Computed values

PET-OMAD-S (machine-learned potential) run on NaBiSTe (Pmm2, orthorhombic) finished: lowest Γ-point phonon frequency excluding acoustic modes (imaginary reported as negative) = -187.9 cm-1
DFT-PBE run on Zr₃WO₈ (P1, triclinic) finished: cell volume per atom = 12 Å³/atom
PBE+U run on Na₂CrO₂F (P-3m1, trigonal) finished: cell volume per atom = 11 Å³/atom
MACE-MPA-0 (machine-learned potential) run on Bi₄PO₄Cl (C2/m, monoclinic), biaxial ε∥ = -1%, (001) plane finished: cell volume per atom = 20 Å³/atom
PET-OMat-S (machine-learned potential) run on TaTi2N3 (R32) finished: bulk modulus K = 278 GPa
MACE-MPA-0 (machine-learned potential) run on HfVO₄ (Pmc2₁, orthorhombic), +1% strain applied along the [001] axis finished: E_strain = 0.327 meV/atom, applied uniaxial stress (σ > 0 for tension) = 0.563 GPa
SevenNet-l3i5 (machine-learned potential) run on MgZnO2 (Pmn21) finished: Voigt–Reuss–Hill shear modulus = 41.97 GPa, polycrystalline Young's modulus (Hill) = 112.9 GPa
DFT-PBEsol run on Na₂CuF₄ (P2₁/c, monoclinic), biaxial ε∥ = +1.5%, (100) plane (remark: doubtful) finished: average electron effective mass = 4.38 m_0
DFT-HSE06 run on RuSbAs (Pmn2₁, orthorhombic), biaxial ε∥ = -2%, (010) plane finished: calculated band gap = 0.8 eV
DFT-r2SCAN run on FeNiB₂ (Amm2, orthorhombic), [001]–[010] shear strain: +1.5% finished: total magnetic moment per atom = 0.4 μB per atom
DFT-PBEsol run on FeCo₂Ni (P-6m2, hexagonal) finished: cell volume per atom = 11 Å³/atom
MACE-MPA-0 (machine-learned potential) run on Ni3Cu3Sn2 (Amm2), +3.6% biaxial strain in the (001) plane finished: E_strain = 18.92 meV/atom, average in-plane stress (σxx + σyy)/2 (tensile > 0) = 5.807 GPa
GFN1-xTB (tight binding) run on In₅YN₆ (P31m, trigonal) finished: single-crystal elastic constant C44 = 13.67 GPa, Poisson's ratio νH in the Hill approximation = 0.334, longitudinal wave velocity of the polycrystalline aggregate = 3.531 km s⁻¹, transverse acoustic velocity vT in polycrystalline form = 1.765 km s⁻¹, θD from elastic constants = 242.8 K
HSE06@PBE run on SrPbF4 (P4/mmm) finished: calculated band gap = 5.6 eV
DFT-PBE run on ZrO₂ (P4₂/nmc, tetragonal) (remark: doubtful) finished: mh* (harmonic average over directions) = 1.531 m_0
DFT (LDA) run on PtCu₅Al₂ (R-3m, rhombohedral) finished: DOS within ~0.2 eV of EF = 0.271 states/eV per atom
PET-MAD-S 1.6 (machine-learned potential) run on fluorite TiO2 (Fm-3m) finished: lowest Γ-point phonon frequency excluding acoustic modes (imaginary reported as negative) = -84.67 cm-1
DFT-PBE run on Ta₄C₃N (Fmm2, orthorhombic), [100]–[010] shear strain: +3.38% finished: density of states at the Fermi level = 0.610 states/eV per atom, stress in shear = 3.972 GPa
DFT-PBEsol run on W₂Mo₂GeSi₇ (Pm, monoclinic) finished: cell volume per atom = 14 Å³/atom
DFT (LDA) run on MoSSe (P-6m2, hexagonal), -0.5% strain applied along the [11-20] axis finished: calculated min. direct gap = 0.996 eV
PET-OMat-S (machine-learned potential) run on TiWNi₂ (P4/mmm, tetragonal) finished: bulk modulus K = 191 GPa
DFT-PBEsol run on ZnCl₂, atomically thin sheet finished: unit-cell parameter a = 3.521 Å, average nearest-neighbor distance = 2.446 Å, vertical distance between the top and bottom atoms = 2.720 Å
DFT-PBEsol run on BaSrZr₂O₆ (P4/mmm, tetragonal), biaxial ε∥ = -2%, (001) plane (remark: doubtful) finished: E_strain = 14.89 meV/atom
DFT-PBEsol run on WMoRuO9 (P4mm) finished: cell volume per atom = 13 Å³/atom
DFT (LDA) run on trigonal Te (P3₁21, trigonal), -1% strain applied along the [1-100] axis finished: cell volume per atom = 31 Å³/atom [expt.: unstrained Te (P3221): volume 33.77 Å³/atom (diffraction)]
r2SCAN+D3(BJ) run on NbW3S8 (Pmm2), +2.4% biaxial strain in the (010) plane finished: maximum first-shell S–neighbour separation r_max = 2.478 Å, relative change in the (010) interplanar spacing = -0.708 %
rSCAN run on α-Sn (Fd-3m) finished: DOS within ~0.2 eV of EF = 0.033 states/eV per atom, Voigt–Reuss–Hill shear modulus = 24.94 GPa, polycrystalline Young's modulus (Hill) = 62.57 GPa, single-crystal elastic constant C11 = 66.24 GPa, single-crystal elastic constant C12 = 30.64 GPa, single-crystal elastic constant C44 = 31.26 GPa [expt.: C11 69 GPa (gray tin, 300 K), C12 29 GPa (diamond), C44 36.2 GPa (inelastic neutron scattering); Sn (I41/amd): shear modulus 20.8 GPa; Sn (body-centred tetragonal, I41/amd): Young's modulus 55 GPa]
DFT-PBEsol run on SrCaPI (P4/mmm, tetragonal) finished: cell volume per atom = 30 Å³/atom
DFT (LDA) run on Sc₃AlO₆ (R3, rhombohedral) (remark: doubtful: it includes the strain energy of another functional's geometry) finished: enthalpy of formation = -3.8 eV per atom
DFT-r2SCAN run on YFeO₃ (P6₃/mmc, hexagonal), biaxial ε∥ = +3%, (0001) plane (remark: not the ground state) finished: unit-cell parameter a = 3.651 Å, length of lattice vector c = 11.20 Å, D_calc = 4.952 g/cm3, average nearest-neighbor distance = 2.012 Å, shortest Y–neighbor distance in the first coordination shell = 2.298 Å, maximum first-shell Y–neighbour separation r_max = 2.298 Å [expt.: unstrained YFeO3 (P63/mmc): a = 3.51, c = 11.759 Å (Rietveld refinement of powder diffraction); unstrained YFeO3 (perovskite, Pnma): density 5.667 g/cm³ (from unit-cell volume)]
vdW-DF-cx run on PtMoSi (P-62m), at 3 GPa finished: DOS within ~0.2 eV of EF = 0.597 states/eV per atom
DFT-PBE run on VTaO₄ (Cmmm, orthorhombic) finished: DOS within ~0.2 eV of EF = 0.516 states/eV per atom, degree of spin polarisation around EF = 94.57 %, maximum atom-resolved spin moment = 1.755 μB